Calculated properties

compound; symmetry; system; functional; remark; result; experiment
ordered PtSSe0.5Te0.5; P3m1; -; PBE; doubtful; average DOS within approximately ±0.4 eV of the Fermi level 0.595 states/eV per atom; -
Al3PAs2; P3m1; -; PBEsol; -; atomic volume 22 Å³ per atom; -
InGaNSb; P3m1; +3% biaxial strain in the (0001) plane, other dimensions held; MACE-MPA-0 (machine-learned potential); -; "ΔE vs. the undeformed cell 13.85 meV atom⁻¹; direction-averaged in-plane stress σ_ip (positive for tension) 3.126 GPa"; -
GaIn2PAs2; P3m1; -; PBEsol; -; atomic volume 25 Å³ per atom; -
nickel monoaluminide; R-3m; -; MEAM (force field); -; atomic volume 13 Å³ per atom; NiAl (Pm-3m): volume = 11.96 Å³/atom (diffraction)
Ca2TiSnO6; Fm-3m; -; AM05; doubtful; electron effective mass m* 1.89 m_e; -
bismuth nickelate; R3c; -; r2SCAN; doubtful: it includes the strain energy of another functional's geometry; ΔE_f -1.1 eV per atom; -
Te2Ta2Se9; Fdd2; -; PBE0; -; calculated minimum direct energy gap 1.665 eV; -